With r2SCAN+D3(BJ), we obtain for glaserite-type K3Mo2NaO8 [P-3m1] a computed widest band gap in the vicinity of the Fermi level of 4.954 eV and a computed electronic gap between occupied and empty levels of 4.954 eV.
Calculations on GeO4Sr2 [I4/mmm] with hybrid DFT (HSE06) yield a computed widest band gap in the vicinity of the Fermi level of 4.663 eV and a computed electronic gap between occupied and empty levels of 4.663 eV.
With DFT (r2SCAN), we obtain for AsCd8Mg8S4Te11 [C2] a computed widest band gap in the vicinity of the Fermi level of 1.310 eV and a computed electronic gap between occupied and empty levels of 0.334 eV.
With GW (G0W0@r2SCAN), we obtain for In at the Si position (site 1 of 2) in delta′-O3SiSr [P21/c] (1/8 substitution) a computed widest band gap in the vicinity of the Fermi level of 3.767 eV and a computed electronic gap between occupied and empty levels of 2.163 eV.
Calculations on Ga2AlBAs4 [Cm] with hybrid DFT (HSE06) yield a computed widest band gap in the vicinity of the Fermi level of 1.308 eV and a computed electronic gap between occupied and empty levels of 1.308 eV.
Calculations on a neutral Se antisite on the Sb site (5-fold site) in KSb2Se4 [P-1] (28 atoms per supercell) with r2SCANh (remark: doubtful) yield a computed widest band gap in the vicinity of the Fermi level of 0.829 eV.
With hybrid DFT (HSE06), we obtain for GaIn2P3 [R3] a computed widest band gap in the vicinity of the Fermi level of 1.497 eV and a computed electronic gap between occupied and empty levels of 1.497 eV.
Calculations on a neutral Cl vacancy (next to 2 Mg and 1 Mn) in Cl6MgMn2 [C2/m] (36 atoms per supercell) with hybrid DFT (HSE06) (remark: not the ground state; doubtful: the run may have ended in a false, metastable or unconverged electronic or spin state) yield a computed widest band gap in the vicinity of the Fermi level of 3.232 eV, a computed electronic gap between occupied and empty levels of 1.273 eV and a total magnetic moment per cell of 39 μB.
With hybrid DFT (HSE06), we obtain for Hg at the Zn position in ordered Cd0.5Zn0.5Te [P3m1] (1/9 substitution) a computed widest band gap in the vicinity of the Fermi level of 1.484 eV and a computed electronic gap between occupied and empty levels of 1.484 eV.
With GW (G0W0@r2SCAN), we obtain for a neutral O vacancy (site 3 of 4) in SrSnO3 [C2221] (40-atom cell) a computed widest band gap in the vicinity of the Fermi level of 2.271 eV and a computed electronic gap between occupied and empty levels of 2.271 eV. Experiment gives undoped SrSnO3 (perovskite, Pnma) an optical gap of 4.06 eV.
With LAK, we obtain for Pb substituting for Zn in ilmenite-type ZnSnO3 [R-3] (1 in 8) a computed widest band gap in the vicinity of the Fermi level of 1.573 eV and a computed electronic gap between occupied and empty levels of 1.573 eV. When undoped ZnSnO3 (R-3) is measured, the band gap is 3.7 eV (powder, optical absorption).
Calculations on Te at the Br position (site 1 of 2) in AgBr6Na2Sb [R3] (1/24 substitution) with r2SCAN+D3(BJ) yield a computed widest band gap in the vicinity of the Fermi level of 1.665 eV and a computed electronic gap between occupied and empty levels of 0.242 eV.